Calculated properties

Q: What does HSE06@PBE give for 2H-SnS2 [P-3m1, no. 164] (-1.6% biaxial strain parallel to (0001))?
A: The calculated minimum vertical band gap is 2.707 eV.
As measured, unstrained SnS2 (CdI2 type, P-3m1) has a smallest direct gap of 2.88 eV (single crystal, forbidden direct transitions, optical absorption).

Q: What does PBEsol give for TaHf2N3 [P-6m2, no. 187] (fixed TaNb2N3 cell)?
A: The average nearest-neighbor distance is 2.199 angstrom and the mean bond length between the Hf site and its 6 nearest neighbours is 2.236 angstrom.

Task: estimate the PET-OMAD-S (machine-learned potential) result for Nb2TiC3 [Immm, no. 71] (remark: without LO-TO splitting).
Answer: top zone-centre optical mode 631 cm-1

Task: estimate the PBEsol result for HfPtSi [F-43m, no. 216].
Answer: ρ 12.13 g/cm³, average nearest-neighbor distance 2.614 angstrom, a 6.036 angstrom and mean bond length between the Pt site and its 8 nearest neighbours 2.614 angstrom

Task: estimate the PBE result for AlB2-type HfB2 (external pressure of 10 GPa).
Answer: c-axis resistivity–mean free path product 22.46 10⁻¹⁶ Ω m²

Q: What does LAK give for ZnCu [R-3m, no. 166]?
A: The electronic DOS in a window of about ±0.4 eV centered on the Fermi energy is 0.234 states/eV per atom.

Q: What does PBEsol give for L12 TiPd3 (+1.6% strain along [001], no Poisson relaxation)?
A: The c-axis resistivity–mean free path product is 31.74 10⁻¹⁶ Ω m², the strain energy is 3.369 meV atom⁻¹ and the σ_uniaxial (tensile > 0) is 4.624 GPa.

Q: What does AM05 give for WC-type MoP (uniaxial [0001] strain of -0.8%)?
A: The calculated E_gap is 0.0 eV.
Experimentally, unstrained MoP (P-6m2) has a band gap of 0 eV (a metal, no gap).

Task: estimate the PET-OMAD-S (machine-learned potential) result for B2 RuSi (uniaxial [110] strain of +0.75%).
Answer: strain energy 0.572 meV atom⁻¹ and σ_uniaxial (tensile > 0) 1.982 GPa

Q: What does PBEsol give for NaPCO [R3m] (remark: doubtful: the cell is unstable against strain in DFT)?
A: The elastic tensor component C11 is 10.48 GPa, the elastic tensor component C12 is 5.04 GPa, the elastic tensor component C13 is 11.43 GPa, the elastic tensor component C33 is 41.28 GPa and the elastic tensor component C44 is -19.42 GPa.

Q: What does PBE give for CdHgSeTe [R3m, no. 160]?
A: The enthalpy of formation is -0.4 eV per atom.

Task: estimate the PBE+SOC result for W2Nb [I4/mmm, no. 139].
Answer: electronic DOS in a window of about ±0.2 eV centered on the Fermi energy 0.412 states/eV per atom and average vF 7.672 10⁵ m/s

Q: What does PET-OMAD-S (machine-learned potential) give for SrGaSnH [P3m1, no. 156]?
A: The bulk modulus K is 42 GPa.

Q: What does r2SCAN give for TiWN [P3m1, no. 156]?
A: The cell volume per atom is 12 Å³ per atom.

Q: What does GFN1-xTB (tight binding) give for ordered Sn0.25Si0.75 [P-4m2, no. 115] (-0.75% biaxial strain parallel to (001))?
A: The strain energy is 0.862 meV atom⁻¹ and the mean in-plane stress (negative in compression) is -0.754 GPa.

Task: estimate the PET-MAD-S 1.6 (machine-learned potential) result for CaF2-type CoSi2 (+1.5% strain along [001], no Poisson relaxation).
Answer: strain energy 1.719 meV atom⁻¹ and σ_uniaxial (tensile > 0) 2.972 GPa